Calculated properties

At the r2SCAN level, YZrNi2 (space group P21/m) shows an atomic volume of 18 Å^3/atom.
At the r2SCAN+rVV10 level, ScZr2Sb (space group I-4) shows an atomic volume of 23 Å^3/atom.
According to r2SCAN+rVV10, Y7In3O2 (space group I4/mmm) has an atomic volume of 23 Å^3/atom.
At the r2SCAN level, Nd2Au2Zn15 (space group R-3m) shows an atomic volume of 16 Å^3/atom.
At the r2SCAN level, TbAl3 (space group R-3m) shows an atomic volume of 19 Å^3/atom.
According to r2SCANh, ordered Ba0.5Sr0.5TiO3 (space group I4mm) has an atomic volume of 12 Å^3/atom.
According to PBEsol, ScNb2Al4 (space group I4/mmm) has an atomic volume of 18 Å^3/atom.
At the r2SCAN level, CoPd7Si8 (space group P-1) shows an atomic volume of 14 Å^3/atom.
According to r2SCAN, Ba6Ca2Ru3TaO18 (space group P3m1) has an atomic volume of 15 Å^3/atom.
At the PBEsol level, Cu15Te8 (space group P3m1) shows an atomic volume of 18 Å^3/atom.
According to r2SCAN, MgSc2O4 (space group Fd-3m) has an atomic volume of 12 Å^3/atom.
At the r2SCANh level, AcBi16Sc15O48 (space group R3) shows an atomic volume of 14 Å^3/atom.
At the r2SCAN+rVV10 level, In5As3S3 (space group Pmm2) shows an atomic volume of 28 Å^3/atom.
At the r2SCAN level, Ba2Zn3Ge5 (space group Ibam) shows an atomic volume of 22 Å^3/atom.
At the PBEsol level, La2MgIrO6 (space group P21/c) shows an atomic volume of 12 Å^3/atom.
At the r2SCAN level, Co3Sn2Si (space group P1) shows an atomic volume of 14 Å^3/atom.
According to r2SCAN+rVV10, CuGa2Te4 (space group I-42m) has an atomic volume of 29 Å^3/atom.
Measurements on Ta2C (P-3m1) find a volume of 13.77 Å³/atom (293 K, diffraction). At the r2SCAN level, α-Ta2C (space group P-3m1) shows an atomic volume of 14 Å^3/atom.
At the r2SCAN level, GaGe (space group F-43m) shows an atomic volume of 23 Å^3/atom.
According to r2SCAN+rVV10, orthorhombic perovskite PrInO3 has an atomic volume of 14 Å^3/atom.
At the r2SCAN level, TiTa2W8 (space group C2/m) shows an atomic volume of 16 Å^3/atom.
At the HSE06+D3 level, CuAlSeS (space group I212121) shows an atomic volume of 19 Å^3/atom.
According to rev-vdW-DF2, BiAsSe3 (space group Pnma) has an atomic volume of 27 Å^3/atom.
At the r2SCAN+rVV10 level, Ga6SnTe10 (space group C2) shows an atomic volume of 32 Å^3/atom.